DFT results

formula, symmetry, theory, remark, result, experiment
InYTe2, P6_3/mmc, hybrid DFT (HSE06), -, computed minimum direct energy gap 1.57 eV; computed band-gap energy (incl. SOC) 0.42 eV, -
SrMnO3, Pnma, hybrid DFT (HSE06), -, computed minimum direct energy gap 4.19 eV, "SrMnO3 (4H hexagonal perovskite, P63/mmc): band gap 2.5 eV (film, UV-Vis transmission)"
Nb8Cu2O21, C2/m, hybrid DFT (HSE06), -, computed minimum direct energy gap 2.14 eV, -
LaAcO2S, P3m1, r²SCAN+rVV10, -, computed minimum direct energy gap 3.56 eV, -
Cd31CmPTe23S8, Cm, hybrid DFT (HSE06), -, computed minimum direct energy gap 1.50 eV, -
ZnBi2Te2S2, R-3m, hybrid DFT (HSE06), -, computed minimum direct energy gap 1.25 eV; computed band-gap energy (incl. SOC) 0.28 eV, -
triclinic CaSi2O5, -, hybrid DFT (HSE06), -, computed minimum direct energy gap 7.18 eV, -
CoBiGeO5, Pbam, r²SCAN+U, -, computed minimum direct energy gap 1.48 eV, -
GaPbF7, Imma, hybrid DFT (HSE06), -, computed minimum direct energy gap 5.21 eV, -
Sr4LiSiS4, Pban, hybrid DFT (HSE06), -, computed minimum direct energy gap 1.83 eV, -
ZrIrSb, F-43m, hybrid DFT (HSE06), -, computed minimum direct energy gap 2.59 eV; computed band-gap energy (incl. SOC) 1.92 eV; theoretical density 10.76 g/cm^3; E_hull (compound itself excluded from the hull) -372 meV atom⁻¹, "smallest direct gap 1.9 eV (powder, diffuse reflectance), optical gap 1.9 eV (diffuse reflectance)"
α-PbO2-type germanium dioxide, -, hybrid DFT (HSE06), -, computed minimum direct energy gap 3.98 eV, "GeO2 (rutile, P42/mnm): band gap 4.68 eV (10 K, optical absorption)"
CuLiI2, I-42d, hybrid DFT (HSE06), -, computed minimum direct energy gap 3.72 eV, -
Rb2NaTmF6, I4/m, DFT (r2SCAN), 4f levels left out, computed minimum direct energy gap 7.68 eV, -
AlMgCaPN4, I-4, hybrid DFT (HSE06), -, computed minimum direct energy gap 5.61 eV, -
platinum(II) sulfate, Im-3m, hybrid DFT (HSE06), -, computed minimum direct energy gap 2.45 eV, -
Mg4Cd4O(O2)F12, R3m, hybrid DFT (HSE06), -, computed minimum direct energy gap 3.75 eV; computed band-gap energy (incl. SOC) 3.72 eV, -
ZnHfAsN, P4/nmm, hybrid DFT (HSE06), -, computed minimum direct energy gap 1.26 eV; computed band-gap energy (incl. SOC) 0.67 eV, -
Ra2P2S6, R-3m, hybrid DFT (HSE06), -, computed minimum direct energy gap 3.35 eV, -
Ca3Ga2N4, I41/acd, hybrid DFT (HSE06), -, computed minimum direct energy gap 2.78 eV, -
HfAg3F7, Cm, hybrid DFT (HSE06), -, computed minimum direct energy gap 3.43 eV; computed band-gap energy (incl. SOC) 3.28 eV, -
LaAuO2, R-3m, hybrid DFT (HSE06), -, computed minimum direct energy gap 3.84 eV; computed band-gap energy (incl. SOC) 3.46 eV; theoretical density 7.90 g/cm^3; E_hull (compound itself excluded from the hull) 26 meV atom⁻¹, -
indium monoselenide, P3m1, r²SCAN+rVV10, -, computed minimum direct energy gap 0.42 eV, InSe (hexagonal layered): smallest direct gap 1.4 eV
LiSiB6, Imma, hybrid DFT (HSE06), -, computed minimum direct energy gap 2.75 eV, -
FeMnVSi, F-43m, r²SCANh, -, computed minimum direct energy gap 0.75 eV; theoretical density 7.34 g/cm^3; E_hull (compound itself excluded from the hull) 157 meV atom⁻¹, -
Mn3Mg2O8, P4_332, hybrid DFT (HSE06), -, computed minimum direct energy gap 3.69 eV; theoretical density 4.11 g/cm^3; E_hull (compound itself excluded from the hull) 45 meV atom⁻¹, -
GaInS3, Cmc2_1, hybrid DFT (HSE06), -, computed minimum direct energy gap 2.92 eV, GaInS3 (P61): band gap 2.73 eV (imaging spectroscopic ellipsometry)
LuAP perovskite, -, hybrid DFT (HSE06), -, computed minimum direct energy gap 7.71 eV, -
Au4Si5O12, I-4, hybrid DFT (HSE06), -, computed minimum direct energy gap 4.05 eV; computed band-gap energy (incl. SOC) 3.95 eV; theoretical density 3.29 g/cm^3; E_hull (compound itself excluded from the hull) 109 meV atom⁻¹, -
Sr3Ta2O8, Pc, hybrid DFT (HSE06), -, computed minimum direct energy gap 5.80 eV; theoretical density 6.22 g/cm^3, -
Mg2TmSbN4, P2/c, hybrid DFT (HSE06), 4f levels left out, computed minimum direct energy gap 3.27 eV; computed band-gap energy (incl. SOC) 3.26 eV, -
stibiocolumbite (NbSbO4), -, hybrid DFT (HSE06), -, computed minimum direct energy gap 3.82 eV; computed band-gap energy (incl. SOC) 3.71 eV, "band gap 3.12 eV (powder), band gap 3.1 eV (powder)"